Computed values

PBEsol+D3(BJ) run on GaAlAsSb (R3m, #160), (112̄0) slab, 6.3 Å thick layer (remark: doubtful) finished: work function = 4.93 eV
PBEsol run on Nb₂W₂MoS₁₀, substitutional Sb on the S site (site 4 of 5) in a sheet, 1-in-20 replacement (remark: doubtful) finished: work function = 5.56 eV
optB88-vdW run on LiC6 (P6/mmm), (10-10) surface, 14.9 Å film finished: work function = 5.82 eV
revPBE run on MnP-type NiSi (Pnma), (001) surface, 11.0 Å film finished: work function = 4.17 eV; vs observed: NiSi (Pnma): work function = 4.82 eV
RPBE run on ZrSe₂, substitutional P on the Se site in a sheet, dopant: P, 4.17% finished: work function = 5.65 eV
PBEsol run on rock-salt ZrN, (0 0 1) slab, 13.8 Å thick layer finished: work function = 2.21 eV; vs observed: ZrN (Fm-3m): work function = 3.9 eV
PBEsol run on CuAl₃ (C2/m, #12), (0 1 0) slab, 7.0 Å thick layer finished: work function = 4.24 eV
PW91 run on TaMo₅ (Cmmm, #65), (0 1 0) slab, 6.7 Å thick layer finished: work function = 4.41 eV
PBE+rVV10L run on CoPt2Ni3, (100) film, about 13 Å thick (on the ordered crystal's own axes), with Al for the outermost Pt finished: work function = 4.80 eV
PBE run on Cu3Au-type MnNi₃, (1 1 1) slab, 4.0 Å thick layer finished: work function = 4.61 eV
PBEsol run on Ni, (0001) film, about 10 Å thick, with Au for the outermost Ni finished: work function = 5.08 eV
WC run on WTiTe₂Se₂, 2D sheet finished: work function = 4.96 eV
optB88-vdW run on TaNbAsP (Imm2, #44), (0 1 0) slab, 5.1 Å thick layer finished: work function = 4.71 eV
r²SCAN run on Na2CdSi (F-43m), (110) surface, 7.4 Å film finished: work function = 2.39 eV
rev-vdW-DF2 run on Rb2NiTe2 (Immm), (010) surface, 12.3 Å film finished: work function = 3.70 eV
PBE run on YVSi₂ (Pmc2₁, #26), (0 1 0) slab, 10.7 Å thick layer finished: work function = 3.16 eV
PBEsol run on TiSTe (P3m1, #156), 2D sheet, 2 monolayers finished: work function = 5.18 eV
PBEsol run on RuWO₅ (Amm2, #38), (0 1 0) slab, 5.9 Å thick layer finished: work function = 4.99 eV
RPBE run on Li₃InGa, thin (112̄0)-oriented layer, approx. thickness 9 Å, Al instead of the outermost In finished: work function = 3.65 eV
PBE run on Co, (0001) film, about 12 Å thick finished: work function = 4.71 eV
PBEsol run on Li₃LaBi₂, thin (101̄0)-oriented layer, approx. thickness 12 Å, In instead of the outermost Li finished: work function = 4.56 eV
LDA run on YAlSi (Cmcm, #63), (1 1 0) slab, 7.5 Å thick layer finished: work function = 4.11 eV
r²SCAN run on TiTaC₂ (P4/mmm, #123), (1 1 0) slab, 4.4 Å thick layer (remark: doubtful) finished: work function = 3.40 eV
PBE run on ZrTiSi2 (Pmn21), (010) surface, 6.8 Å film finished: work function = 2.70 eV
PBE run on rock-salt TaC (Fm-3m), (001) surface, 17.9 Å film finished: work function = 3.60 eV; vs observed: work function = 4.3 eV ((001) face, experiment quoted from Aizawa)
PBEsol run on In, thin (110)-oriented layer, approx. thickness 13 Å, W instead of the outermost In finished: work function = 5.19 eV
PBE run on PdAgCuIn (P3m1), (11-20) surface, 9.1 Å film finished: work function = 4.13 eV
LDA run on beta-Sn, (1 0 0) slab, 8.9 Å thick layer finished: work function = 4.57 eV; vs observed: work function = 4.4 eV ((100) face)
PBEsol run on CoNiAl₂ (P4/mmm, #123), (1 1 0) slab, 4.0 Å thick layer finished: work function = 4.80 eV
PBE run on TaWGe2Si2 (Amm2), (010) surface, 4.6 Å film finished: work function = 4.43 eV
PBE run on L21 ScCu₂In, (1 1 0) slab, 11.2 Å thick layer finished: work function = 4.02 eV
PBE run on TaN, thin (112̄0)-oriented layer, approx. thickness 9 Å, V instead of the outermost Ta finished: work function = 4.04 eV